First-principles data

Calculations on the NbRh (100) surface (Pmma, no. 51) (20.4 Å thick layer) with SG4 yield a work function of 4.2 eV.
With DFT-PBEsol, we obtain for the (11-20) surface of Cd2Zn3STe4 (R3m) (4.3 Å film) an ionization potential of 5.6 eV.
With DFT-PBEsol, we obtain for a (101) film of ZrRh5Al4 (about 9 Å thick (on the ordered crystal's own axes), with In for the outermost Al) a work function of 4.0 eV.
With r2SCAN+D3(BJ), we obtain for molybdenum on the palladium site in HfPd2Te6 (P-3m1, no. 164) (on 1 of 8 sublattice sites) a substitution energy of 0.9 eV.
Calculations on selenium on the oxygen site (3-fold site) in fergusonite yttrium niobate (C2/c, no. 15) (on 1 of 16 sublattice sites) with HLE17 yield a calculated widest gap near the Fermi level of 2.267 eV and a calculated gap between filled and empty levels of 2.267 eV. In experiments on YNbO4 (C2/c), the optical gap is 4.4 eV (at an unstated temperature, from Tauc plots of transmittance, on a single crystal).
With DFT-PBEsol, we obtain for the FeCo4Pt (10-10) surface (P6/mmm, no. 191) (3.5 Å thick layer) a surface energy of 2.5 J/m2.
With DFT-HSE06, we obtain for a neutral niobium vacancy in NbMo3 (P4/mmm, no. 123) (supercell size: 32 atoms) a density of states within about 0.4 eV of the Fermi level of 0.539 states/eV per atom.
With DFT-r2SCAN, we obtain for antimony on the tellurium site (site 3 of 3) in Ag2AlTe3 (Cc, no. 9) (on 1 of 18 sublattice sites) (remark: doubtful: the cells may differ in a second way, such as a distortion that only some of them made, so their differences needn't come from the stated change) a substitution energy of 0.8 eV.